Calculated properties

We ran PET-MAD-S 1.6 (machine-learned potential) on CdPb₄Te₅ (P6̄m2, No. 187) and found that its lowest q = 0 optical phonon frequency ν_opt (minus sign if imaginary) is 10.90 1/cm. We ran PBEsol on CoUBa₂O₆ (Fm3̄m, No. 225) and found that its mass per unit volume is 7.843 g cm⁻³, its mean nearest-neighbour (NN) spacing is 2.229 Å, its length of lattice vector a is 8.269 Å and its Co-site bond length averaged over the 4 nearest neighbours is 2.051 Å. As measured, it has a = 8.374 Å (experimental value quoted from Galasso). When InCd₂AgSe₄ (Cm, No. 8) is calculated with r2SCAN, the volume per atom is 28.5 A^3/atom. We ran PET-OMat-S (machine-learned potential) on SnCu₅ (Cmmm, No. 65) (pressurized to 4 GPa) and found that its volume per atom is 13.2 A^3/atom. We ran PET-OMAD-S (machine-learned potential) on ordered ZrVSi₀.₂₅Ge₀.₇₅ (Pm, No. 6) and found that its volume per atom is 16.3 A^3/atom. When TaMn₂S₄ (C2/m, No. 12) is calculated with SevenNet-0 (machine-learned potential), the Hill-averaged shear modulus G_H is 36.13 GPa, the Young's modulus E in the Hill approximation is 95.37 GPa, the Hill-averaged Poisson ratio is 0.320, the longitudinal sound velocity v_l (polycrystalline) is 4.643 km s⁻¹, the v_t (polycrystal) is 2.389 km s⁻¹ and the Debye temperature from elastic constants is 318.1 K. We ran r2SCAN on Pt₈IrCoNb₂ (P4̄m2, No. 115) (remark: doubtful: the run may have ended in a false, metastable or unconverged electronic or spin state) and found that its ΔE_f is -0.05 eV atom⁻¹. When PbFe₇ (I4/mmm, No. 139) is calculated with EAM (force field), the volume per atom is 13.8 A^3/atom. We ran PET-MAD-S 1.6 (machine-learned potential) on TlBa₂SbO₆ (Fm3̄m, No. 225) (-4.5% (001) biaxial strain) and found that its volume per atom is 14.2 A^3/atom. When SeTe (C2/m) (+1% biaxial strain in the (001) plane) is calculated with r²SCAN+D3(BJ), the d_max from Te to its first coordination shell is 3.011 Å and the out-of-plane strain normal to (001) is -1.664 %. When ZnFe2O4 (Imma) is calculated with SevenNet-l3i5 (machine-learned potential), the Hill-averaged shear modulus G_H is 56.80 GPa, the Young's modulus E in the Hill approximation is 149.8 GPa, the Hill-averaged Poisson ratio is 0.319, the longitudinal sound velocity v_l (polycrystalline) is 6.449 km s⁻¹, the v_t (polycrystal) is 3.325 km s⁻¹ and the Debye temperature from elastic constants is 496.4 K. When ZnFe2O4 (Fd-3m) is measured, the shear modulus is 62.5 GPa (single crystal, Hill average of ultrasonic elastic constants of Watanabe et al.), the longitudinal speed of sound is 7.276 km/s (Hill average of ultrasonic elastic constants of Li et al.), the transverse speed of sound is 3.425 km/s (single crystal, Hill average of ultrasonic elastic constants of Watanabe et al.) and the Debye temperature is 565.6 K (from elastic constants, from ultrasonic elastic constants of Li et al.). We ran DD-RSH-CAM on C48H20Cl4 (P-1) and found that its theoretical lowest direct band-gap energy E_dir is 3.529 eV. We ran r2SCAN on Pd₃RuGeSi₃ (R3, No. 146) and found that its DOS near E_F (about ±0.2 eV) is 0.402 states/eV per atom. We ran PBEsol on AuCs₅O₂Se (P4/mmm, No. 123) (remark: without LO-TO splitting) and found that its ω_max(Γ) is 584 1/cm. We ran r2SCAN on KGeP (R3m, No. 160) and found that its conduction-band effective mass is 0.32 mₑ. When MoW2Ge (Ama2) is calculated with LAK (remark: doubtful: it includes the strain energy of another functional's geometry), the ΔE_f is 0.09 eV atom⁻¹.